| Compound | Space group | System | measured | Theory | Remark | Result |
|---|---|---|---|---|---|---|
| Ba₂Ni₃ | No. 164 | - | - | rev-vdW-DF2 | - | ΔH_f -0.09 eV per atom |
| Cr₆O₁₁ | No. 2 | - | - | r2SCAN+U | - | ΔH_f -2.15 eV per atom |
| Ti₄AlC₃ | No. 194 | - | - | DFT (PBEsol) | - | calculated density 4.47 g/cm³; energy above the convex hull of competing phases 1 meV/atom; DOS at E_F 0.25 per eV per atom |
| Lu₂NiIn₂Sn₄ | No. 65 | (130) surface, no spin | - | DFT (PBEsol) | - | work function φ 4.23 eV |
| KGeO(AsO₄) | No. 64 | (001) surface | - | r2SCAN meta-GGA | - | surface energy 0.18 J m⁻² |
| TiRu₃O₈ | No. 71 | - | - | r2SCAN meta-GGA | - | elongation of the equilibrium morphology 1.15; ECS flatness 1.207; Wulff area ratio A_{hkl}/A_total for the dominant form 37 %; average surface energy γ_avg of the Wulff particle 1.28 J m⁻²; formation energy E_f of 5 nm NPs -1.570 eV per atom; sphericity of the equilibrium crystal shape 0.89 |
| TiMo2B2 | P4/mbm | (100) surface | - | r2SCAN meta-GGA | - | surface energy 3.57 J m⁻² |
| Ca4Ir8P7 | P21/m | - | - | r2SCAN meta-GGA | - | incompressibility 174 GPa |
| BeO | P42/mnm | - | BeO (P63mc): electronic permittivity 2.9 (from n squared) | r2SCAN meta-GGA | - | ε_elec from r2SCAN 2.88 |
| Ca₈Fe₅Al₃O₂₀ | No. 1 | - | - | r2SCAN+U | - | G 72 GPa; modulus of elasticity in tension 184 GPa |
| Cd2Sn3O8 | C2/m | - | - | evGW0 from r2SCAN | - | minimum vertical QP gap in eigenvalue-only self-consistent GW with fixed W (evGW0) 3.48 eV |
| Tl₂AsF₅ | No. 8 | (010) surface | - | HSE06, as a correction to r2SCAN+rVV10 | a learned potential puts a cut that couldn't be used 0.13 J/m² lower | ionisation potential at the HSE06 level 7.53 eV; hybrid-functional (HSE06) electron affinity at the most stable facet 2.84 eV |
| CaY15Si16 | Cmm2 | - | - | r2SCAN meta-GGA | - | volume per atom 21.8 Å³ per atom |
| GdGaGe | I41md | - | - | r2SCAN meta-GGA | - | net spin moment 0.00 μB/atom |
| Mg₄NiIn₈Sn₃As₁₆ | No. 119 | - | - | r2SCAN+rVV10 | - | incompressibility 58 GPa |
| ordered Hf₀.₈₇₅Zr₀.₁₂₅O₂ | No. 2 | - | - | r2SCAN meta-GGA | - | volume per atom 11.6 Å³ per atom |
| post-perovskite CaPtO₃ | - | - | - | HSE06 hybrid DFT | - | calculated band gap E_g 3.09 eV |
| Sc₂Mn₃Ir | No. 12 | (310) surface | - | r2SCAN meta-GGA | - | surface energy 1.75 J m⁻² |
| LiCdInSe3 | Cm | (010) surface | - | r2SCAN+rVV10 | - | surface energy 0.51 J m⁻² |
| cation-ordered rock-salt lithium orthoniobate | - | point defect Vac(O)×, O-rich | - | r2SCAN meta-GGA | - | formation energy 6.00 eV |
| BiIrSe | P213 | neutral Se vacancy, Se-rich | - | r2SCAN meta-GGA | - | formation energy 3.56 eV |
| La₃NI₃ | No. 11 | - | - | r2SCAN+rVV10 | - | volume per atom 31.0 Å³ per atom |
| PbBiO2Cl | Cmcm | - | optical gap 2.45 eV (at an unstated temperature, by diffuse reflectance, on a powder) | G₀W₀@r2SCAN | - | calculated G0W0 band gap 3.41 eV |
| strontium orthoborate | No. 167 | (11-20) surface, on: cation | - | r2SCAN meta-GGA | with the H2O split | energy of adsorption of H₂O at a metal or metalloid ion site -1.45 eV; CO adsorption energy minus H₂O adsorption energy on a metal/metalloid cation 1.05 eV |
| AgIn3Sb2Te2 | P-4m2 | start: HSE06 | - | G₀W₀@HSE06 | - | min. E_g^dir (G0W0, HSE06 start) 0.52 eV; difference between the lowest direct and fundamental band gaps (E_dir − E_g) from G₀W₀ on top of HSE06 0.00 eV |
| Cd₃TeS₂ | No. 9 | - | - | HSE06 hybrid DFT | - | calculated band gap E_g 1.69 eV |
| Co12Ni17 | I-43m | - | - | r2SCAN meta-GGA | - | G 64 GPa; modulus of elasticity in tension 174 GPa |
| HfAsTe | No. 71 | (011) surface | - | r2SCAN meta-GGA | - | work function φ 5.01 eV |
| tungsten(II) chloride | No. 64 | - | - | r2SCAN meta-GGA | - | G 7 GPa; modulus of elasticity in tension 16 GPa |
| Ag₈CoSn₃Te₄S₈ | No. 42 | (010) surface | - | r2SCAN meta-GGA | - | surface energy 0.29 J m⁻² |
| In₂₄OsAs₇Te₂₄ | No. 8 | - | - | r2SCAN+rVV10 | - | calculated density 5.77 g/cm³; energy above the convex hull of competing phases 105 meV/atom; energy of cohesion 3.05 eV per atom; DOS at E_F 0.17 per eV per atom |
| Hf₂Fe₃Si | No. 194 | (11-22) surface | - | r2SCAN meta-GGA | - | surface energy 2.51 J m⁻² |